First-principles data

Q: What does r2SCAN+rVV10 give for Rb4OI (space group P4/nmm)?
A: The volume per atom is 44.8 Å3/atom.

Q: What does r2SCAN+rVV10 give for ScBr3 (scandium bromide) (space group R-3)?
A: The volume per atom is 30.0 Å3/atom.

Task: estimate the r2SCAN result for Sc6CuAl3 (space group P21/m).
Answer: volume per atom 20.0 Å3/atom

Q: What does r2SCANh give for Mg15In8SnP8N32 (space group P1)?
A: The volume per atom is 11.9 Å3/atom.

Task: estimate the r2SCAN+rVV10 result for SrPrCuSe3 (space group Pnma).
Answer: volume per atom 25.6 Å3/atom

Q: What does r2SCAN+rVV10 give for defect chalcopyrite CdAl2Se4 (space group I-4)?
A: The volume per atom is 25.5 Å3/atom.
In the lab, CdAl2Se4 (I-4) shows a volume of 25.20 Å³/atom (diffraction).

Task: estimate the r2SCAN result for HgV2O6 (space group Pbcn).
Answer: volume per atom 11.4 Å3/atom
As measured, HgV2O6 (Pbca) has a volume of 11.69 Å³/atom (293 K, diffraction).

Q: What does r2SCAN give for ScSi2 (space group Cmcm)?
A: The volume per atom is 16.8 Å3/atom.
In the lab, ScSi2 (P6/mmm) shows a volume of 14.97 Å³/atom (diffraction).

Task: estimate the r2SCAN result for MgTeO4 (space group P2/c).
Answer: volume per atom 10.9 Å3/atom

Q: What does r2SCAN give for fluorite-type CoSi2 (space group Fm-3m)?
A: The volume per atom is 12.5 Å3/atom.
Experiment gives it a volume of 12.87 Å³/atom (diffraction).

Q: What does r2SCAN give for scheelite-type silver pertechnetate?
A: The volume per atom is 13.5 Å3/atom.
As measured, it has a volume of 13.84 Å³/atom (100 K, diffraction).

Task: estimate the HSE06+D3 result for stannite CuZn2InS4 (space group I-42m).
Answer: volume per atom 19.9 Å3/atom